We ran r2SCAN meta-GGA on Zr3TaN [Pm-3m] and found that its B0 is 162 GPa.
We ran PBEsol+DMFT on HfCoP [P-62m] and found that its largest screened d-shell local moment in the paramagnetic phase is 0.204 Bohr magnetons, its largest instantaneous d-shell magnetic moment is 1.401 Bohr magnetons and its quasiparticle mass enhancement is 1.331.
Measurements on unstrained ZrTiO4 (alloy, Pbcn) find a band gap of 3.65 eV (diffuse reflectance at room temperature). We ran DD-PBE0 on zirconium titanate [C2] (-1.5% biaxial strain in the (001) plane) and found that its theoretical band-gap energy is 4.3 eV.
We ran GGA-PBEsol on SrPt4Ag [F-43m] (on the lattice of CaPt4Ag) and found that its near-Fermi-level density of states (DOS, window half-width ≈ 0.2 eV) is 0.582 states/eV per atom, its direction-averaged ωp is 4.145 eV and its ρ × λ (directional average) is 15.23 10⁻¹⁶ Ω m².